* AgAu (P4/nmm, tetragonal): r2SCAN-L volume per atom 17.9 Å³ per atom
* HfTaTi2N4 (Pmm2, orthorhombic): PET-MAD-S 1.6 (machine-learned potential) bulk elastic modulus 238 GPa
* ordered Sc0.75Ga0.25N (Cmmm, orthorhombic): r2SCAN Debye characteristic temperature from elastic data 789.3 K
* Mg2ZrPt4Ge (P4/mmm, tetragonal): PBEsol heat of formation -0.73 eV per atom
* Al4NP2As (Pmm2, orthorhombic), uniaxially strained by -1% along [001]: LDA volume per atom 17.4 Å³ per atom
* Cu2ZnSnO4 (C2/m): PBEsol (remark: doubtful: two programs disagree under PBEsol) orientation-averaged phonon thermal conductivity at 300 K 9.552 W m⁻¹ K⁻¹, average κ_L at 300 K (isotopically pure) 9.701 W m⁻¹ K⁻¹
* LiLaS2 (R3m, rhombohedral): rSCAN volume per atom 24.8 Å³ per atom
* LaY2LuO6 (P3m1, trigonal), -1% biaxial strain parallel to (0001): PBEsol volume per atom 13.6 Å³ per atom
* BaMg2Sb2 (P-3m1, trigonal): HSE06 (remark: doubtful: it includes the strain energy of another functional's geometry) heat of formation -0.92 eV per atom
* Ba2ZrPbO6 (I4/m, tetragonal): r2SCAN (remark: doubtful) directionally averaged hole effective mass (harmonic mean) 2.494 m_e
* NaAg2AlF6 (Fm-3m, cubic): HSE06 theoretical band gap E_g 4.38 eV
* ordered CdS0.6Se0.4 (I-4m2, tetragonal), +2% uniaxial deformation along [001], cell otherwise fixed: PBEsol energy relative to the unstrained structure 2.214 meV/atom, stress along the uniaxial loading direction (positive for tension) 1.354 GPa
* ScAl2N3 (I-4m2, tetragonal), +2% uniaxial deformation along [001], cell otherwise fixed: SevenNet-0 (machine-learned potential) energy relative to the unstrained structure 3.556 meV/atom, stress along the uniaxial loading direction (positive for tension) 4.793 GPa
* alpha-B (R-3m), +2.25% uniaxial strain along [11-20]: optB88-vdW theoretical band gap E_g 1.71 eV; vs measured: unstrained B (phase not stated): band gap 1.5 eV (0 K)
* Ca5As8 (C2/m, monoclinic): optPBE-vdW directionally averaged hole effective mass (harmonic mean) 0.251 m_e
* K2Li2SeTe (P4mm, tetragonal): PBEsol heat of formation -1.13 eV per atom
* Sr2Ni2InSn5 (Amm2, orthorhombic): r2SCAN+rVV10 heat of formation -0.47 eV per atom
* Nb2B (R-3m, rhombohedral): r2SCAN lowest optical phonon frequency at Γ (imaginary shown as negative) -120.3 1/cm
* NaAgHgGeSSe3 (P1), +2% biaxial strain in the (010) plane: r2SCAN theoretical E_g^dir 0.733 eV
* GaAl3BAs5 (R3m, rhombohedral), under biaxial strain of +1.5% in the (0001) plane, other dimensions fixed: DD-r2SCANH+SOC theoretical band gap E_g 0.74 eV
* monoclinic AlNbO4 (C2/m, monoclinic), uniaxially strained by +3% along [010]: rev-vdW-DF2 theoretical E_g^dir 3.721 eV
* GaAl2N3 (I4/mmm, tetragonal): PBEsol (remark: doubtful) κ_L along the c axis at 300 K 20.09 W m⁻¹ K⁻¹
* half-Heusler TaRhSn, +1.5% biaxial strain parallel to (001): PET-MAD-S 1.6 (machine-learned potential) energy relative to the unstrained structure 7.172 meV/atom, average in-plane stress (σ_xx + σ_yy)/2 (tensile > 0) 3.940 GPa
* NaIr2 (Fd-3m, cubic): HISS (remark: without LO-TO splitting) highest Γ-point phonon frequency 255 1/cm
* Rh4SiP (R-3m): PET-OMat-S (machine-learned potential) volume per atom 14.5 Å³ per atom
* PtAg2Cu3 (P2/m, monoclinic): SevenNet-l3i5 (machine-learned potential) heat of formation 0.01 eV per atom
* rhombohedral LaAlO3 (R-3c): r2SCAN average electronic part of the relative permittivity 4.398, static refractive index n(0) averaged over directions 2.097, optical birefringence (extraordinary minus ordinary) -0.012; vs measured: electronic permittivity 4.51 (perovskite, single crystal, FTIR reflectivity with factorized TO-LO fit), refractive index 2 (single crystal, at 611 nm)
* NbWAsP (Imm2, orthorhombic): TM volume per atom 15.7 Å³ per atom
* CsTlInNbTe4 (I222, orthorhombic): HSE06 theoretical band gap E_g 1.77 eV
* RbSnTe2F (P2_1/m, monoclinic), lattice fixed to that of RbSnSe2F: PBEsol theoretical band gap E_g 0.00 eV
* TiSi (Cmcm, orthorhombic): OFR2 average DOS within approximately ±0.2 eV of the Fermi level 0.378 states/eV per atom, Fermi-surface average of v_F 3.273 10⁵ m/s
* Na2Ag2SeTe (P-6m2): AM05 (remark: doubtful: it includes the strain energy of another functional's geometry) heat of formation -0.50 eV per atom